r2SCAN gives ScHfCo2 [Fm-3m, No. 225] a volume of 15.6 Å³ per atom.

r2SCAN gives RbCuH2 [P4/mmm, No. 123] a volume of 19.1 Å³ per atom.

HSE06 gives Dy4Te3S4 [C2/m] (remark: 4f levels left out) a theoretical least direct gap of 2.14 eV.

VASP (PBE+U) gives the Li–O complex in 400-nm-thick Ga20In16N36 with a doping concentration of 1×10¹⁷ cm⁻³ a log10 of the SRH lifetime of -8.69 s and an open-circuit voltage of 1.26 V.

r2SCAN predicts that NdMgNi2 [Pmma, No. 51] (remark: 4f moments left out) has a net magnetic moment of 0.00 μB per atom.

r2SCAN predicts that Rh2BeSi [P2_1, No. 4] has a density of 8.39 g/cm³, an energy above competing phases of 150 meV/atom, a cohesive energy of 5.55 eV/atom and a states at Fermi level of 0.22 per eV per atom.

r2SCAN gives TiWAlB6 [R3m, No. 160] a theoretical band gap of 0.00 eV.

r2SCAN+U predicts that Pb2CoNbO6 [I4mm, No. 107] has a volume of 13.8 Å³ per atom.

Our DFT code (r2SCAN) gives a MoS2–WS2 alloy (5% WS2) with niobium and oxygen doping levels of 10^20.6 and 10^16.3 cm⁻³, respectively, grown at 1100 °C (anion share 0, hydrogen pressure 10^−4 bar) and post-annealed at 675 °C (remark: hydrogen from H2 or its compound with the anion, whichever gives it the lower chemical potential; in holes, at the solubility limit) a log10 of the doping limit per cm³ of 20.29.

r2SCAN gives ThNiBeC [P4/nmm, No. 129] a density of 9.11 g/cm³, a cohesive energy of 5.88 eV/atom and a states at Fermi level of 0.237 per eV per atom.

r2SCAN predicts that ThURh2Pt2 [P4/nmm, No. 129] has a largest atomic moment of 1.41 μB, a magnetisation of 0.00 T, a size of the spin polarisation at Fermi level of 0.0 % and a lead of parallel spins over the best other order of -41 meV per magnetic atom.

HSE06 defect energies in mass action predicts that 4H-SiC, doped with 10^20.4 cm⁻³ Al, grown at 2200 °C with anion share 1 and 10^−1 bar of hydrogen (remark: hydrogen from H2 or its compound with the anion, whichever gives it the lower chemical potential) has a log10 of the holes per cm³ of 19.55, a log10 of the compensating charge per cm³ of 17.87 and a supersaturation of 0.0991 eV.

HSE06, with the vacuum from r2SCAN+rVV10 predicts that the (100) surface of CuGaI4 [I-4, No. 82] has an ionisation energy by HSE06 of 6.49 eV and an electron affinity by HSE06 of 3.72 eV.

PBE gives BaSi [I41/amd] a formation energy of -0.37 eV per atom. When BaSi (Cmcm) is measured, the formation enthalpy is -100 kJ/mol (give or take 0.03, by Knudsen effusion).

r2SCAN predicts that Ga2CrGeO8 [Amm2] has a density of 4.82 g/cm³ and a cohesive energy of 4.79 eV/atom.

r2SCAN gives YZr2AlN [Cmcm, No. 63] a volume of 18.8 Å³ per atom.

r2SCAN predicts that Y3Rh2Cu2Zn4 [Immm, No. 71] has a formation energy of -0.48 eV per atom.

r2SCAN gives MnPtGe [Pnma, No. 62] a formation energy of -0.48 eV per atom.

r2SCAN gives brannerite-type MgV2O6 [C2/m, No. 12] a volume of 11.2 Å³ per atom. Experimentally, MgV2O6 (C2/m) has a volume of 11.28 Å³/atom (diffraction).

r2SCAN+rVV10 predicts that SrPdSb [Pnma, No. 62] has a formation energy of -0.99 eV per atom.

r2SCAN predicts that the (010) surface of SrB4O7 [Pmn2_1, No. 31] has an ionization potential of 6.32 eV.

r2SCAN+rVV10 predicts that Cu4I3Cl [P-43m, No. 215] has a formation energy of -0.25 eV per atom.

r2SCAN gives the (0001) surface of ScHfV2Si2 [P-3m1, No. 164] a surface energy of 1.57 J/m².

r2SCAN ΔSCF energy and orbital transition dipole, with a fixed refractive index predicts that C-doped h-BN with dopants on B sites (-1,0), (-1,1), (0,0), (0,1) and N sites (-1,-1), (-1,0), (0,-1), (0,0) has a radiative lifetime of 3.29 ns.